Calculated properties

We ran GGA-PBE on MnCoNiGe (F-43m) (on the lattice of MnRhNiGe) and found that its magnetic moment is 1.34 μ_B/atom. Experimentally, unstrained MnCoNiGe (alloy, Fm-3m) has a saturation moment per atom of 1.025 μB (5 K, magnetisation isotherm to 50 kOe).